First-principles data

C2ErNb in R-3m was studied in MACE-MPA-0 (machine-learned potential), where its softest optical mode frequency at q = 0 (negative if unstable) equals 110.0 cm^-1. Within PBE, ordered W0.5Mo0.5O3 in P4/mmm is found to have a cell parameter a of 3.827 Å, a c-axis lattice parameter of 7.654 Å, a ρ of 5.567 g/cm³ and a mean distance to the closest neighbouring atom of 1.912 Å. An ultrathin sheet of GeSSe was studied in LAK (remark: doubtful), where its valence band maximum below the vacuum level equals 6.43 eV. ordered Sn0.5Si0.5O2 in P2 was studied in SevenNet-0+D3(BJ) (machine-learned potential) (remark: without LO-TO splitting), where its top zone-centre optical mode equals 1035 cm^-1. Within PET-OMat-S (machine-learned potential), Hf2TiCN2 in Imm2 is found to have a softest optical mode frequency at q = 0 (negative if unstable) of 135.0 cm^-1. Within PBE, Ag2P in P6/mmm is found to have a mean density of states in a window of roughly ±0.2 eV centred on E_F of 0.387 states/eV per atom and an average electron speed at the Fermi level of 7.450 10⁵ m/s. O6PbSrTi2 in I-42m was studied in SevenNet-0 (machine-learned potential), where its formation energy from the elements equals -2.75 eV/atom. Cs2PbSnBr6 in Fm-3m (-0.8% uniaxial strain along [001]) was studied in revTPSS (remark: doubtful: the result may have an error that comes from the set-up or the analysis), where its electron band mass equals 0.18 m0. Within GW (G0W0@PBE), BeO in F-43m (+0.8% biaxial strain in the (111) plane) is found to have a calculated lowest direct bandgap of 9.893 eV. In experiments on unstrained BeO (wurtzite, P63mc), the band gap is 10.6 eV. Within PBE+D3(BJ), NbReS2Se2 in P3m1 is found to have a V/N of 19.0 Å³/atom. Nb4Ru5Ti in P4/mmm ([001]–[100] shear strain: +5.4%) was studied in PBEsol, where its mean density of states in a window of roughly ±0.2 eV centred on E_F equals 0.965 states/eV per atom, its E_strained − E_unstrained equals 9.110 meV/atom and its shearing stress equals 3.800 GPa. Within PW91, Mo2CoNi in Pmmm (remark: doubtful: it includes the strain energy of another functional's geometry) is found to have a formation energy from the elements of 0.02 eV/atom. Within PBE, La5ScO9 in R3 is found to have a formation energy from the elements of -3.43 eV/atom. Within PBE, CMoNNb in P3m1 ((0001) in-plane biaxial strain of +2.4%, no out-of-plane cell relaxation) is found to have a mean distance to the closest neighbouring atom of 2.232 Å, a smallest first-neighbour distance of molybdenum of 2.210 Å and a maximum first-shell Mo–neighbour separation r_max of 2.276 Å. W2MoReS8 in P3m1 (at 2 GPa) was studied in PBE, where its mean density of states in a window of roughly ±0.4 eV centred on E_F equals 0.244 states/eV per atom. ordered ScTa0.5Nb0.5O4 in C2 (lattice parameters set to Y2TaNbO8 values) was studied in LAK, where its electron band mass equals 1.83 m0. Within PBE, ordered Si0.5Sn0.5 in P3m1 is found to have a mean density of states in a window of roughly ±0.2 eV centred on E_F of 0.171 states/eV per atom. Within PBEsol+U, MgSnO3 in P4mm is found to have a V/N of 13.9 Å³/atom. IrPt2NiSi4 in Pm (+3% biaxial strain in the (100) plane) was studied in LDA, where its mean density of states in a window of roughly ±0.2 eV centred on E_F equals 0.286 states/eV per atom, its E_strained − E_unstrained equals 25.69 meV/atom and its ⟨σ_∥⟩ (tension positive) equals 9.412 GPa. Within r2SCAN, ordered Sn0.25Si0.25Ge0.5 in Cm is found to have a cell parameter a of 13.62 Å, a lattice parameter b of 4.115 Å, a c-axis lattice parameter of 7.151 Å, a ρ of 4.910 g/cm³, a mean distance to the closest neighbouring atom of 2.460 Å and a conventional-cell β of 99.87 degrees. Mo6Te8Tl in R-3 was studied in r2SCAN, where its V/N equals 26.3 Å³/atom. FeHO2 in Pmn21 ((001) plane strained biaxially by +0.8%) was studied in SevenNet-l3i5 (machine-learned potential), where its E_strained − E_unstrained equals 0.913 meV/atom and its ⟨σ_∥⟩ (tension positive) equals 2.120 GPa. CdNi2O4 in Fd-3m (+0.75% biaxial strain in the (110) plane) was studied in SevenNet-0 (machine-learned potential), where its E_strained − E_unstrained equals -1.995 meV/atom and its ⟨σ_∥⟩ (tension positive) equals 0.631 GPa. Within PBE+D3(BJ), body-centered cubic Mg is found to have a mean density of states in a window of roughly ±0.2 eV centred on E_F of 0.409 states/eV per atom, a single-crystal elastic constant C11 of 39.52 GPa, a single-crystal elastic constant C12 of 39.59 GPa and a single-crystal elastic constant C44 of 35.85 GPa. ordered Ta0.5Nb0.5As0.5P0.5 in Imm2 ((001) plane strained biaxially by +1.5%) was studied in PBE, where its average electron speed at the Fermi level equals 3.311 10⁵ m/s, its E_strained − E_unstrained equals 7.724 meV/atom and its ⟨σ_∥⟩ (tension positive) equals 4.970 GPa. Within EAM (force field), Ag3AuMg4 in Im-3m is found to have a V/N of 19.5 Å³/atom. Within PBEsol, Sr2HfSnO6 in Fm-3m (remark: without LO-TO splitting) is found to have a top zone-centre optical mode of 841 cm^-1. AgCdCu in Imma was studied in PBEsol, where its maximum first-shell Ag–neighbour separation r_max equals 3.072 Å. Within PBE+D3(BJ), AsSbSTe2 in R3m (at 4 GPa) is found to have a softest optical mode frequency at q = 0 (negative if unstable) of 57.87 cm^-1. Within HSEsol, a sheet of VSe2 is found to have a magnetic moment per atom of 0.37 μ_B/atom. Within PBE, GeO7Sc2Si in Cm (lattice parameters set to In2GeSiO7 values) is found to have a mean distance to the closest neighbouring atom of 1.784 Å and an average of the 6 shortest interatomic distances from the Sc site of 2.183 Å. Within r2SCAN, an ultrathin sheet of ordered InSe0.75S0.25 (remark: doubtful) is found to have a valence band maximum below the vacuum level of 6.33 eV.